DFT results

orthorhombic Ba2BiInS5 (Cmc2_1)
functional: LAK
volume: 28.9 Å³ per atom
expt.: volume 27.36 Å³/atom (293 K, diffraction)

K3SbS4 (Cmc21)
functional: rVV10
volume: 28.6 Å³ per atom
expt.: volume 29.12 Å³/atom (diffraction)

KOH (P21/c)
functional: MACE-MPA-0 (a learned potential that was trained on PBE), at its own relaxed structure and not DFT's
volume: 14.5 Å³ per atom
expt.: volume 14.04 Å³/atom (diffraction)

α-niobium hemicarbide (Pnma)
functional: revPBE
volume: 14.3 Å³ per atom

monoclinic Al4W (Cm)
functional: r2SCAN+D4
volume: 15.7 Å³ per atom

1T-CrTe2 (P-3m1)
functional: HSE06+D3
remark: D3 may have made this false
volume: 23.9 Å³ per atom

monoclinic Li2O6TeW (P2_1/c)
functional: AM05
volume: 12.3 Å³ per atom
expt.: volume 12.21 Å³/atom (293 K, diffraction)

rock-salt strontium monotelluride (Fm-3m)
functional: B3LYP
volume: 39.2 Å³ per atom

monoclinic Hg3Te4Tl2 (C2/c)
functional: vdW-DF2
volume: 39.9 Å³ per atom
expt.: volume 31.42 Å³/atom (293 K, diffraction)

BaTiSi3O9 (P-6c2)
functional: RPBE
volume: 14.2 Å³ per atom
expt.: volume 13.31 Å³/atom (diffraction)

SrGeO3 (Pm-3m)
functional: PBEsol
volume: 11.0 Å³ per atom
expt.: SrGeO3 (C2/c): volume 15.91 Å³/atom (293 K, diffraction)

SrSn2Se4 (Fdd2)
functional: MS2
remark: it relaxed far from the starting structure
volume: 30.2 Å³ per atom
expt.: volume 28.99 Å³/atom (293 K, diffraction)

half-Heusler LuPtBi (F-43m)
functional: B3LYP
volume: 25.3 Å³ per atom

β-GeS2 (P21/c)
functional: vdW-DF-cx
volume: 25.7 Å³ per atom
expt.: volume 25.78 Å³/atom (diffraction)

monoclinic strontium selenate (SrSeO4) (P2_1/c)
functional: PBEsol
volume: 14.4 Å³ per atom
expt.: volume 14.52 Å³/atom (diffraction)

trigonal calcium diiodide (CaI2) (P-3m1)
functional: r2SCAN
volume: 42.6 Å³ per atom

orthorhombic iron(III) oxychloride (FeOCl) (Pmmn)
functional: r2SCAN+U+rVV10
volume: 16.4 Å³ per atom
expt.: volume 16.47 Å³/atom (diffraction)

hexagonal yttrium manganate (YMnO3) (P6_3cm)
functional: rev-vdW-DF2
volume: 12.3 Å³ per atom
expt.: volume 12.52 Å³/atom (200 K, diffraction)

garnet-type Al2Co3O12Si3
functional: rVV10
volume: 9.7 Å³ per atom
expt.: volume 9.40 Å³/atom (diffraction)

L21 GaMn2V
functional: rVV10
volume: 12.4 Å³ per atom
expt.: volume 14.15 Å³/atom (diffraction)

C15 yttrium dialuminide
functional: r2SCAN
volume: 20.2 Å³ per atom

chalcopyrite copper aluminium ditelluride
functional: MS2
volume: 26.8 Å³ per atom

chrysoberyl (beryllium aluminium oxide)
functional: PET-OMat (a learned potential that was trained on PBE), at its own relaxed structure and not DFT's
volume: 8.4 Å³ per atom
expt.: volume 8.14 Å³/atom (diffraction)

orthorhombic caesium tetrachlorocuprate (Cs2CuCl4) (Pnma)
functional: r2SCAN+rVV10, at 300 K with vibrations
volume: 32.8 Å³ per atom
expt.: volume 32.85 Å³/atom (diffraction)

orthorhombic CuMg2 (Fddd)
functional: PBE+D3
volume: 17.2 Å³ per atom
expt.: volume 18.22 Å³/atom (diffraction)

Na2ZnSn2S6 (Fdd2)
functional: PBE+D3
volume: 24.8 Å³ per atom
expt.: volume 25.28 Å³/atom (293 K, diffraction)

cubic BaZrO3 (Pm-3m)
functional: SCAN
volume: 14.8 Å³ per atom
expt.: volume 14.73 Å³/atom (diffraction)

cotunnite-type tin dichloride (Pnma)
functional: HSE06
volume: 29.7 Å³ per atom
expt.: volume 26.49 Å³/atom (diffraction)

tetragonal BaC2 (I4/mmm)
functional: B3LYP
volume: 23.9 Å³ per atom

monoclinic Ag7P3PbS12 (P2_1/c)
functional: r2SCAN-L
volume: 22.1 Å³ per atom
expt.: volume 21.37 Å³/atom (293 K, diffraction)

tetragonal CsAuCl3 perovskite (I4/mmm)
functional: r2SCAN0
volume: 31.1 Å³ per atom
expt.: volume 30.49 Å³/atom (diffraction)

Nowotny–Juza CdLiP
functional: r2SCAN
volume: 18.8 Å³ per atom